PBE run on orthorhombic Ca3ZnF8 (Cmmm, no. 65), under biaxial strain of -3.6% in the (100) plane, other dimensions fixed finished: electron effective mass m* = 0.60 m0
PBE run on hexagonal Ti2Pd3Ni3 (P63/mmc, no. 194) finished: volume = 13.5 Å^3/atom
SevenNet-0 (machine-learned potential) run on Ti3Co3Ge2Si (P-6), -2% biaxial strain in the (0001) plane finished: elastic strain energy = 5.963 meV/atom, half-trace of the in-plane stress tensor (compression negative) = -3.733 GPa
PBE run on Cr (Im-3m) (remark: doubtful) finished: elastic stiffness coefficient c44 = 100.8 GPa, Poisson's ratio (Voigt–Reuss–Hill average) = 0.291, speed of sound (longitudinal, polycrystalline) = 7.567 km/s, polycrystalline transverse sound velocity = 4.107 km/s, elastic-constant Debye temperature T_D = 604.1 K; vs experiment: C44 = 100.8 GPa (single crystal, 300 K), Poisson's ratio = 0.2134 (cubic, 298 K), longitudinal speed of sound = 6608 m/s (293 K), transverse speed of sound = 3999 m/s (bcc, polycrystal), Debye temperature = 630 K (bcc)
PBE run on monoclinic Zr2Nb3C2N3 (Cm, no. 8), +3% strain applied along the [100] axis finished: DOS(E_F) = 0.364 states/eV per atom
r2SCAN+SOC run on TiTa2Nb2N5 (C2/m), +1% biaxial strain in the (010) plane finished: density of states within about 0.2 eV of the Fermi energy = 0.339 states/eV per atom
PBE run on PdNi (P-3m1), -3% biaxial strain in the (0001) plane, other dimensions held finished: net magnetic moment μ = 0.47 μB/atom
MACE-MPA-0 (machine-learned potential) run on tetragonal TiNb3Co4 (P4/mmm, no. 123), (001) biaxial strain, ε = -1% (remark: doubtful: it relaxed to a cell whose proportions differ from the given one's by over 8%) finished: volume = 14.1 Å^3/atom
PET-OMAD-S+D3(BJ) (machine-learned potential) run on tetragonal Ca4BiI5 (I4/mmm, no. 139) finished: heat of formation = -1.63 eV/atom
PBE run on InAl4P5 (R3m) finished: lattice parameter a = 3.954 angstrom, cell length c = 48.51 angstrom, mass density = 2.865 g/cm3, mean nearest-neighbor separation = 2.395 angstrom, minimum distance from Al to its nearest neighbors = 2.366 angstrom, maximum distance from Al to its first-shell neighbors = 2.409 angstrom
PET-MAD-S 1.6+D3(BJ) (machine-learned potential) run on trigonal Ga4Te2SeS (P3m1, no. 156), under biaxial strain of +2.4% in the (0001) plane, other dimensions fixed (remark: without LO-TO splitting) finished: maximum zone-center phonon frequency (no LO-TO splitting) = 298 cm⁻¹
rVV10 run on WPtTe4 (P2/m) finished: heat of formation = 0.02 eV/atom
PBE run on monoclinic Ga2TiO5 (C2/c, no. 15), -0.8% strain applied along the [010] axis finished: maximum distance from O to its first-shell neighbors = 2.096 angstrom, average strain perpendicular to the loading direction = 0.287 %
PET-OMat-S (machine-learned potential) run on Ti2VCu3 (P3m1) finished: lowest zone-center optical phonon frequency (negative if imaginary) = -42.60 cm⁻¹
PBE+rVV10L run on tetragonal LuNaSSe (I41md, no. 109), +0.5% strain applied along the [110] axis finished: electron effective mass m* = 0.37 m0
r²SCAN run on hexagonal Ag3Cu3Sn2 (P-6m2, no. 187), -2.4% strain applied along the [1-100] axis finished: average strain perpendicular to the loading direction = 0.911 %
PBE run on β1-NiZn, -1% strain applied along the [110] axis finished: lowest zone-center optical phonon frequency (negative if imaginary) = 202.3 cm⁻¹
PBEsol run on tetragonal YInN2 (P4/mmm, no. 123) finished: bulk modulus B_0 = 166 GPa
PBE run on hcp Co, (0001) biaxial strain, ε = -3% finished: lattice strain Δd/d_0 of the (0001) planes = 1.807 %
r²SCAN run on monoclinic GeSi5C5Sn (Pm, no. 6), (001) biaxial strain, ε = -2% finished: density of states within about 0.4 eV of the Fermi energy = 0.116 states/eV per atom
HSE06@PBE run on trigonal Mg6S2Se3Te (P3m1, no. 156) finished: theoretical electronic band gap = 2.14 eV
PBEsol run on monoclinic Na4AgAlSn2 (C2/m, no. 12) finished: heat of formation = -0.14 eV/atom
B3LYP+D3(BJ) run on B1 LiCl, under biaxial strain of +4.5% in the (110) plane, other dimensions fixed finished: theoretical electronic band gap = 7.72 eV; vs experiment: unstrained LiCl (Fm-3m): band gap = 9.4 eV
PBE run on trigonal ZrNb4VN6 (P3m1, no. 156), at 12 GPa finished: theoretical electronic band gap = 0.00 eV
r²SCAN run on cubic perovskite BaMoO3, at 5 GPa finished: lowest zone-center optical phonon frequency (negative if imaginary) = 152.3 cm⁻¹
PBE run on rhombohedral Ni4AgCuSn2 (R-3m, no. 166), (10-10) biaxial strain, ε = -0.75% finished: density of states within about 0.2 eV of the Fermi energy = 0.561 states/eV per atom, elastic strain energy = 0.709 meV/atom, half-trace of the in-plane stress tensor (compression negative) = -0.991 GPa
PBE run on rhombohedral RuIrSi4 (R-3m, no. 166) finished: density of states within about 0.2 eV of the Fermi energy = 0.398 states/eV per atom
LDA+U run on LaYCr2O6 (R3), at 5 GPa finished: net magnetic moment μ = 0.00 μB/atom
PBEsol run on wurtzite SiC (remark: without LO-TO splitting) finished: maximum zone-center phonon frequency (no LO-TO splitting) = 826 cm⁻¹; vs experiment: SiC (3-layer polytype, F-43m): highest zone-centre phonon = 795 cm⁻¹ (Raman)
PBEsol run on thortveitite-type In2Ge2O7, +2% strain applied along the [010] axis (remark: without LO-TO splitting) finished: maximum zone-center phonon frequency (no LO-TO splitting) = 978 cm⁻¹
PBEsol run on orthorhombic HfTaSi4 (F222, no. 22) finished: mass density = 8.731 g/cm3, mean nearest-neighbor separation = 2.578 angstrom, lattice parameter a = 4.895 angstrom, unit-cell edge length b = 8.395 angstrom, cell length c = 8.735 angstrom, average Hf-site bond length (14 nearest neighbors) = 2.889 angstrom
GFN1-xTB (tight binding) run on orthorhombic TaNbW2S8 (Pmm2, no. 25), (010) biaxial strain, ε = +4.5% finished: volume = 17.9 Å^3/atom